DFT results

WC gives MgSiO3 [R3c] a directional harmonic mean hole mass ⟨1/m_h*⟩⁻¹ of 1.786 m_e. DFT-LDA gives Hg2SSe [R3m] an E_f of -0.25 eV atom⁻¹. LAK predicts that Sc3GaN4 [R-3m] (remark: doubtful: it includes the strain energy of another functional's geometry) has an E_f of -1.59 eV atom⁻¹. GGA-PBEsol predicts that Hf4VCN4 [R3m] has a density of states within about 0.2 eV of the Fermi energy of 0.419 states/eV per atom and a maximum local spin moment of 0.001 μB. r2SCAN+rVV10 gives strontium titanium tin oxide (Sr2TiSnO6) [P4/mmm] (with the lattice vectors of Ba2TiSnO6) a calculated band-gap energy of 2.10 eV. GGA-PBEsol predicts that zirconium titanium oxide (ZrTi2O6) [C2] (-1.5% equibiaxial strain in (100)) (remark: doubtful) has a directional harmonic mean hole mass ⟨1/m_h*⟩⁻¹ of 2.198 m_e. PBEsol+D3 predicts that a nanosheet of BiSbTe3 (isotropic in-plane strain of +0.8%) has a calculated band-gap energy of 0.69 eV. GGA-PBE gives Sn2HgSeTe2 [P3m1] a cell volume per atom of 29.8 Å3/atom. GGA-PBE predicts that indium gallium telluride (InGaTe3) [P6_3/mmc] (remark: doubtful: it includes the strain energy of another functional's geometry) has an E_f of -0.09 eV atom⁻¹. rev-vdW-DF2 gives GeZnSSe [P-6m2] a cell volume per atom of 26.9 Å3/atom. GFN1-xTB (tight binding) predicts that AlB3As4 [Pmm2] has a cell volume per atom of 17.8 Å3/atom. GGA-PBEsol gives B1 rubidium fluoride a G_VRH of 14.48 GPa, a Young's modulus (Voigt–Reuss–Hill average) of 37.26 GPa, an elastic tensor component C11 of 60.09 GPa, an elastic tensor component C12 of 13.63 GPa and an elastic tensor component C44 of 10.45 GPa. Measurements on it find a shear modulus of 12.7 GPa, a Young's modulus of 33.35 GPa (NaCl structure, polycrystal, 298 K, Voigt-Reuss-Hill average of single-crystal constants, from single-crystal elastic constants), a C11 of 57 GPa (rock salt, single crystal), a C12 of 12.5 GPa (rock salt, single crystal) and a C44 of 9.1 GPa (rock salt, single crystal). optB88-vdW predicts that palladium disulfide [Pbca] (+0.8% equibiaxial strain in (010)) has a calculated band-gap energy of 0.00 eV. Experimentally, unstrained PdS2 (Pbca) has a band gap of 0.7 eV. MACE-MPA-0 (machine-learned potential) predicts that indium gallium aluminum antimonide (In3GaAl2Sb6) [P-4m2] (-1% equibiaxial strain in (001)) has a cell volume per atom of 32.6 Å3/atom. GGA-PBE gives C15 NbCr2 [Fd-3m] (+1% biaxial strain in the (111) plane) a cell volume per atom of 14.1 Å3/atom. When unstrained NbCr2 (Fd-3m) is measured, the volume is 14.13 Å³/atom (diffraction). r2SCAN meta-GGA predicts that TaWRh3Co3 [P-4m2] has a calculated band-gap energy of 0.00 eV. GFN1-xTB (tight binding) predicts that In4PAs3 [R3m] has a G_VRH of 15.25 GPa, a Young's modulus (Voigt–Reuss–Hill average) of 41.93 GPa, an elastic tensor component C11 of 79.73 GPa, an elastic tensor component C12 of 46.79 GPa, an elastic tensor component C13 of 40.85 GPa and an elastic tensor component C33 of 87.24 GPa. SCAN gives RuTa3O8 [Cmmm] a cell volume per atom of 11.5 Å3/atom. GLLB-SC predicts that gallium aluminum phosphide (GaAlP2) [Pmc2_1] (sheared by +3.38% between the [010] and [001] axes) has a directional harmonic mean hole mass ⟨1/m_h*⟩⁻¹ of 0.384 m_e. GGA-PBE gives TiWAl6 intermetallic [P4/mmm] a bulk modulus of 124 GPa. Stillinger-Weber (force field) predicts that Cd4Hg2S3Se3 [P3m1] has a G_VRH of 30.35 GPa, a Young's modulus (Voigt–Reuss–Hill average) of 77.46 GPa, an elastic tensor component C11 of 100.8 GPa, an elastic tensor component C12 of 38.21 GPa, an elastic tensor component C13 of 34.06 GPa and an elastic tensor component C33 of 104.3 GPa. GGA-PBE predicts that SrTiO3 [P4mm] has a density of 4.945 g/cm³, an average nearest-neighbor distance ⟨d_NN⟩ of 2.080 Å, a unit-cell edge length a of 3.935 Å, a c lattice constant of 3.980 Å and a mean Sr-site bond distance (CN = 12) of 2.794 Å. When SrTiO3 (tausonite, cubic perovskite, Pm-3m) is measured, the density is 5.12 g/cm³. GGA-PBEsol predicts that zirconium nickel silicide (ZrNi6Si6) [P6/mmm] has an E_f of -0.66 eV atom⁻¹. r2SCAN+D3(BJ) predicts that AlB5P6 [P-6m2] (remark: doubtful: so small a gap may close between the k-points) has a calculated band-gap energy of 0.09 eV.